Calculated properties

Compound	Space group	System	Method	Remark	Result	experiment
wurtzite AlP	-	-	GW (G₀W₀@PBE)	-	theoretical energy gap 2.8 eV	AlP (phase not stated): band gap 2.45 eV (approximate)
Pb₅Zr₃Sn₂O₁₅	R3m, no. 160	-	MACE-MPA-0 (machine-learned potential)	without LO-TO splitting	highest-frequency Γ mode without LO–TO splitting 741 cm⁻¹	-
Hg₂ZnSSe₂	Cm, no. 8	-	MACE-MPA-0 (machine-learned potential)	-	G_H 16.04 GPa; E_Hill 43.21 GPa; Voigt-Reuss-Hill Poisson ratio ν_VRH 0.347; isotropic aggregate V_P 3.190 km s⁻¹; transverse sound velocity v_t of the polycrystalline aggregate 1.545 km s⁻¹; elastic Debye temperature θ_D 172.2 K	-
BaCoF₄	Cmc2₁, no. 36	ε_biax = +1% in the (001) plane, all other strains zero	DFT-PBEsol	-	largest local magnetic moment (spin contribution) 2.680 μ_B; E_strained − E_unstrained 0.722 meV/atom; average in-plane normal stress (+ tensile, − compressive) 1.452 GPa	unstrained BaCoF4 (Cmc21): ordered moment 3.4 μB (for Co, 4.7 K)
CsCl-type TiFe	-	(001) in-plane biaxial strain of +2.4%	DFT-PBEsol	-	volume per atom 13 Å³/atom	unstrained TiFe (Pm-3m): volume 13.18 Å³/atom (diffraction)
alpha-SnSe	-	(100) in-plane biaxial strain of +2.4%	LDA (VWN)	-	m_e* 0.19 m₀	-
Cu₂InAlO₄	P-6m2, no. 187	-1% [0001] uniaxial strain	DFT-PBEsol	-	average transverse strain 0.407 %	-
MoSiC2	P-4m2	-	DFT-PBE	-	volume per atom 12 Å³/atom	-
ordered In₀.₂₅Ga₀.₇₅S	P3m1, no. 156	-	PBE+D3(BJ)	-	volume per atom 23 Å³/atom	-
BaPbTiSnO₆	F-43m, no. 216	-1.2% [001] uniaxial strain	PET-OMAD-S (machine-learned potential)	-	E_strained − E_unstrained 1.400 meV/atom; σ (uniaxial, tension positive) -2.910 GPa	-
CuIn₂	Fm-3m, no. 225	in the AuIn₂ lattice	DFT-PBEsol	without LO-TO splitting	highest-frequency Γ mode without LO–TO splitting 114 cm⁻¹	-
FeNiB₂	Amm2, no. 38	-	DFT (LDA)	-	volume per atom 8 Å³/atom	-